W3V2C2N3 (Pm, no. 6), +3% biaxial strain in the (001) plane / DFT (LDA) / DOS within ~0.2 eV of E_F: 0.229 states/eV per atom / average in-plane stress (tensile positive): 25.55 GPa
VNbO5 (Pmn2_1, no. 31), -2% uniaxial strain along [010] / DFT-PBE / theoretical band gap E_g: 1.66 eV
hexagonal BN / rVV10 / atomic volume: 9.1 Å3/atom [lab value: volume 9.04 Å³/atom (diffraction)]
NiCoFe2 (Fm-3m, no. 225), at 6 GPa / DFT-r2SCAN / total magnetic moment per atom: 2.14 Bohr magnetons per atom